1. manganese aluminum boride MAB phase, biaxially strained by +3% in the (001) plane: DFT (PBEsol) (remark: without LO-TO splitting) maximum zone-center phonon frequency (no LO-TO splitting) 846 cm-1
2. PdGa (P213): HSE06 hybrid DFT V/N 15 A^3/atom [experiment: volume = 14.68 Å³/atom (295 K, diffraction)]
3. LaMg6Al2 (P4/mmm): PET-MAD-S 1.6 (machine-learned potential) lowest q = 0 optical phonon frequency ν_opt (minus sign if imaginary) 99.53 cm-1
4. Y₂Rh₂Cu (Immm): HSEsol calculated VBM–CBM gap 0.0 eV